- orthorhombic Cr₃Sc₂Si₄ in Pnma, wavelength: 250, thickness: 10: r2SCAN, from the optical spectrum plasma frequency of the conduction electrons 1.15 eV
- trigonal WSc₂Ba₃O₉ in P3̄m1: r2SCAN+rVV10 cell volume per atom 13.8 Å³/atom
- tetragonal CuLiO₂ in P4₁2₁2: r2SCAN+rVV10 static dielectric constant κ 16.7
- monoclinic Nb₂ThCaO₈ in C2: an independent-particle absorption spectrum (r2SCAN, shifted to HSE06's gap) high-frequency dielectric constant ε∞ in the independent-particle approximation 4.35, zero-frequency birefringence at the independent-particle level 0.095, long-wavelength refractive index (IPA) 2.09, birefringence at 589 nm (if below the direct band gap) 0.104, refractive index at 589 nm (for photon energies below the direct gap) 2.13, polarization-dependent absorption edge shift 0.11 eV
- orthorhombic Sn₃SrBa₃Si in Amm2: PBEsol with the coupling to phonons electronic heat capacity coefficient γel 8.74 mJ/(mol K²)
- CsCl-type LiPd in Pm-3m: PBEsol Allen–Dynes logarithmic average frequency 12.3 meV, λ × mean-squared phonon energy 77 meV²
- orthorhombic NH₄In₂I₃ in Cmm2: r2SCAN+rVV10 crystal density 4.63 g/cm^3, energy above the lowest-energy combination of other phases 24 meV/atom, cohesive energy Ec 2.85 eV per atom
- orthorhombic AlZnTi₃ in Cmmm: r2SCAN calculated energy gap 0.00 eV
- trigonal In₃Ni₂ in P3̄m1: r2SCAN heat of formation -0.22 eV per atom; vs observed: formation enthalpy -103.6 kJ/mol (298.15 K, experimental value quoted from Schmid)
- rhombohedral Cd₂AuNa₃S₂ in R3̄m: PBE magnetization M 0.00 μ_B/atom
- delafossite CuScO2 in R-3m, temperature: 300, bands: hse06, carriers: holes, doping: 19: AMSET (r2SCAN's bands fitted to HSE06's, with spin-orbit coupling) polar optical phonon (POP) fraction of intrinsic hole scattering at 300 K 81 %, Fröhlich scattering rate for holes in the pristine material at 300 K 48.4 per ps, AMSET-predicted p-type electrical conductivity at a carrier density of 10¹⁹ cm⁻³ and T = 300 K 11 S/cm, Seebeck coefficient calculated with AMSET at 300 K and a hole concentration of 10¹⁹ cm⁻³ 548 μV/K
- trigonal Be₇Cu₄Mo in P3m1: r2SCAN magnetization M 0.00 μ_B/atom
- NiIrZn2 in Fm-3m: r2SCAN heat of formation -0.24 eV per atom
- monoclinic Sn₅Hg₆Cs₅F₂₉ in P2/m: an independent-particle absorption spectrum (r2SCAN, shifted to HSE06's gap) Δn at 589 nm 0.451, n at 589 nm 1.78, calculated optical absorption edge minus bandgap 0.09 eV
- ScAlCO in R-3m: r2SCAN static dielectric constant κ 21.8
- hexagonal BaS (barium sulfide) in P6₃/mmc: r2SCAN magnetization M 0.00 μ_B/atom
- rhombohedral SbBr₃ (antimony tribromide) in R3: r2SCAN+D3 heat of formation -0.65 eV per atom; vs observed: SbBr3 (phase not stated): formation enthalpy -62.1 kcal/mol, or -0.673 eV/atom (298 K)
- tetragonal Ga₃AgAs₂Se₂ in P4̄m2: an independent-particle absorption spectrum (r2SCAN+rVV10, shifted to HSE06's gap) Δn at 589 nm 0.182, n at 589 nm 3.29, calculated optical absorption edge minus bandgap 0.04 eV
- tetragonal Al₅Ga₄K₃ in I4̄m2: HSE06 calculated minimum direct band gap 0.34 eV
- CoSbTe in P21/c: r2SCAN heat of formation -0.18 eV per atom
- rhombohedral Pt₃Mg₂O₈ in R3̄m: Boltzmann equation in r2SCAN off-diagonal share of the lattice thermal conductivity at 300 K from r2SCAN Boltzmann transport 2 %, average lattice thermal conductivity at 300 K from the Boltzmann transport equation with r2SCAN 21.36 W/(m·K), κL anisotropy (max/min) at 300 K from the r²SCAN phonon BTE 2.24, smallest principal value of the lattice thermal conductivity tensor at 300 K from the Boltzmann transport equation with r²SCAN 11.69 W/(m·K), mean relative phonon linewidth at 300 K (BTE, r2SCAN) 1.4 %, r2SCAN lattice thermal conductivity at 300 K for a grain size of 20 nm 5.6 W/(m·K)
- tetragonal TaB (tantalum monoboride) in I4₁/amd: PBEsol, quasi-harmonic to first order PBEsol coefficient of linear thermal expansion (CLTE) at 300 K, averaged over the three axes 5.0 ppm/°C, PBEsol mean coefficient of linear thermal expansion (CLTE) between 300 and 1000 K 6.1 ppm/°C, mode-averaged Grüneisen parameter at 300 K calculated with the PBEsol functional 1.59
- monoclinic ZrSc₂S₄ in C2/m: r2SCAN cell volume per atom 19.9 Å³/atom
- CsPbBiS3 in P3m1: r2SCAN with spin-orbit coupling VB-edge spin splitting Δv from r2SCAN 6 meV, CBM spin splitting (r2SCAN) 0.000 meV, Rashba parameter at the conduction band minimum (r2SCAN) 0.02 eV Å, valley splitting energy at the top of the valence band with the r2SCAN meta-GGA 6 meV
- triclinic Ga₂InSe₂S in P1: HSE06 calculated energy gap 1.82 eV
- tetragonal GaIrMn in I4̄m2: r2SCAN width of the energy window where the principal components of Re ε differ in sign 0.00 eV, chroma √(a*² + b*²) 4, CIELAB lightness 81, CIELAB a* -3, CIELAB yellow-blue coordinate b* 2, lowest plasma energy ħω_p over all polarisations 1.72 eV
- cubic HfPtBa₂O₆ in Fm3̄m: HSE06 heat of formation -2.51 eV per atom
- stannite silver zinc tin sulfide: r2SCAN+rVV10, averaged at 300 K average effective mass of holes 0.86 m_0
- orthorhombic Ni₃Gd₂B₆ in Cmmm: r2SCAN bulk modulus B 192 GPa
- rhombohedral NaAsF₆ (sodium hexafluoroarsenate) in R3̄: r2SCAN+rVV10 crystal density 3.46 g/cm^3, energy above the lowest-energy combination of other phases -187 meV/atom, cohesive energy Ec 3.81 eV per atom
- tetragonal SnLi in P4/mmm: r2SCAN cell volume per atom 20.7 Å³/atom; vs observed: SnLi (P2/m): volume 20.53 Å³/atom (diffraction)
- orthorhombic PdCaLi in Pnma: PBEsol cell volume per atom 20.3 Å³/atom